Calculated properties

crystal; space group; system; theory; result; measured
Al3TaTi2; Pmmm; +2% biaxial strain parallel to (100); DFT-PBEsol; "lattice constant a 2.782 Å; lattice constant b 4.137 Å; lattice constant c 8.565 Å; density 6.023 g/cm³; mean distance to the nearest neighbour 2.782 Å; shortest distance from Ta to its first shell of neighbours 2.782 Å"; -
TiMg2SiO6; R3; +3% [0001] uniaxial strain; DFT-PBE; "lattice constant a 4.941 Å; lattice constant c 14.13 Å; density 3.677 g/cm³; mean distance to the nearest neighbour 1.879 Å; shortest distance from Ti to its first shell of neighbours 1.901 Å; longest distance from Ti to its first shell of neighbours 2.061 Å"; -
Ru2NbTa; P4mm; -; DFT (r2SCAN); "lattice constant a 3.052 Å; lattice constant c 27.28 Å; density 12.44 g/cm³; mean distance to the nearest neighbour 2.694 Å; shortest distance from Ru to its first shell of neighbours 2.633 Å; longest distance from Ru to its first shell of neighbours 3.298 Å"; -
W2ZnCdO8; P2; under 20 GPa pressure; DFT-PBEsol; "lattice constant a 4.680 Å; lattice constant b 5.569 Å; lattice constant c 4.869 Å; density 8.813 g/cm³; mean distance to the nearest neighbour 1.862 Å; shortest distance from Zn to its first shell of neighbours 1.975 Å"; -
Ga3PAs2; Pmm2; +1% biaxial strain parallel to (100); DFT-PBEsol; "lattice constant a 3.933 Å; lattice constant b 11.97 Å; lattice constant c 5.625 Å; density 4.890 g/cm³; mean distance to the nearest neighbour 2.409 Å; shortest distance from P to its first shell of neighbours 2.382 Å"; -
TiSnBa2O6; P4/mmm; -; DFT-PBE; "lattice constant a 4.119 Å; lattice constant c 8.197 Å; density 6.414 g/cm³; mean distance to the nearest neighbour 2.192 Å; shortest distance from Ti to its first shell of neighbours 1.969 Å; longest distance from Ti to its first shell of neighbours 2.060 Å"; -
Ga8Se7S; P3m1; under 1.5 GPa pressure; PBE+D3(BJ); "lattice constant a 3.728 Å; lattice constant c 30.79 Å; density 5.120 g/cm³; mean distance to the nearest neighbour 2.440 Å; shortest distance from Ga to its first shell of neighbours 2.385 Å; longest distance from Ga to its first shell of neighbours 2.464 Å"; -
SnInCu2Au2; I4mm; -; DFT (r2SCAN); "lattice constant a 4.025 Å; lattice constant c 13.26 Å; density 11.66 g/cm³; mean distance to the nearest neighbour 2.692 Å; shortest distance from Sn to its first shell of neighbours 2.759 Å; longest distance from Sn to its first shell of neighbours 2.942 Å"; -
Al3PAs2; P3m1; +0.5% biaxial strain parallel to (11-20); DFT-PBE; "lattice constant a 4.011 Å; lattice constant c 19.69 Å; density 3.182 g/cm³; mean distance to the nearest neighbour 2.435 Å; shortest distance from P to its first shell of neighbours 2.394 Å; longest distance from P to its first shell of neighbours 2.435 Å"; -
GaIn2P2As; P3m1; -; DFT-PBEsol; "lattice constant a 4.101 Å; lattice constant c 10.10 Å; density 4.927 g/cm³; mean distance to the nearest neighbour 2.470 Å"; -
tantalum pentoxide; Cmmm; -; DFT-PBE; "lattice constant a 3.871 Å; lattice constant b 13.15 Å; lattice constant c 3.891 Å; density 7.410 g/cm³; mean distance to the nearest neighbour 1.949 Å"; Ta2O5 (phase not stated): density 8.02 g/cm³
SnGeSe2; Pm; -; DFT-PBEsol; "lattice constant a 4.175 Å; lattice constant b 4.062 Å; lattice constant c 5.848 Å; density 5.851 g/cm³; mean distance to the nearest neighbour 2.701 Å; β of the conventional cell 91.23 °"; -
CsCl-type RuAl; -; -1% [111] uniaxial strain; DFT-PBEsol; "lattice constant a 2.971 Å; density 8.109 g/cm³; mean distance to the nearest neighbour 2.552 Å; shortest distance from Ru to its first shell of neighbours 2.552 Å; longest distance from Ru to its first shell of neighbours 2.580 Å; mean transverse strain 0.239 %"; "unstrained RuAl (Pm-3m): a = 2.992 Å (diffraction); unstrained RuAl (CsCl type (B2), Pm-3m): density 7.87 g/cm³ (theoretical density)"
Au2Ba3; R-3; under 3 GPa pressure; DFT-PBEsol; "lattice constant a 9.600 Å; lattice constant c 18.26 Å; density 8.264 g/cm³; shortest distance from Ba to its first shell of neighbours 3.169 Å; change in volume -9.793 %"; -
Co2Cu3Li8O10; Cm; -; PBE+U; "lattice constant a 6.758 Å; lattice constant b 13.79 Å; lattice constant c 5.308 Å; β of the conventional cell 108.9 °"; -
MoSeTe; P-6m2; -; rev-vdW-DF2; "lattice constant a 3.423 Å; lattice constant c 27.20 Å; density 7.279 g/cm³; mean distance to the nearest neighbour 2.627 Å; shortest distance from Te to its first shell of neighbours 2.719 Å; longest distance from Te to its first shell of neighbours 2.728 Å"; -
fcc iridium; -; -; DFT-PBEsol; "lattice constant a 3.834 Å; density 22.65 g/cm³; mean distance to the nearest neighbour 2.711 Å"; a = 3.839 Å (293 K), density 22.65 g/cm³ (fcc, 0 K)
Sn2PbCaO6; Amm2; under 8 GPa pressure; DFT-PBE; "lattice constant a 4.108 Å; lattice constant b 7.946 Å; lattice constant c 7.925 Å; density 7.456 g/cm³; mean distance to the nearest neighbour 2.138 Å"; -
SrAl2ZrO6; P4/mmm; at 4 GPa; DFT (r2SCAN); "lattice constant a 3.662 Å; lattice constant c 7.330 Å; density 5.555 g/cm³; mean distance to the nearest neighbour 1.968 Å; shortest distance from Al to its first shell of neighbours 1.811 Å; longest distance from Al to its first shell of neighbours 1.853 Å"; -
TaWMoN3; R3; -0.75% biaxial strain in the (0001) plane; DFT-PBE; "lattice constant a 4.992 Å; lattice constant c 8.650 Å; density 13.42 g/cm³; mean distance to the nearest neighbour 2.194 Å; shortest distance from N to its first shell of neighbours 2.191 Å; longest distance from N to its first shell of neighbours 2.209 Å"; -
TaTiHfN3; P3m1; -; DFT (LDA); "lattice constant a 3.064 Å; lattice constant c 7.511 Å; density 12.21 g/cm³; mean distance to the nearest neighbour 2.152 Å"; -
Cr2KRb3F12; P-4m2; -; PBE+U; "lattice constant a 6.181 Å; lattice constant c 8.491 Å"; -
Ni3Cs2P2I2; Fmm2; under 0.5 GPa pressure; DFT-PBEsol; "lattice constant a 6.242 Å; lattice constant b 14.55 Å; lattice constant c 10.88 Å; density 5.094 g/cm³; mean distance to the nearest neighbour 2.582 Å; shortest distance from Cs to its first shell of neighbours 3.580 Å"; -
Zn5Cd2STe6; R3m; -; DFT-PBE; "lattice constant a 4.386 Å; lattice constant c 75.59 Å; density 5.338 g/cm³; mean distance to the nearest neighbour 2.646 Å"; -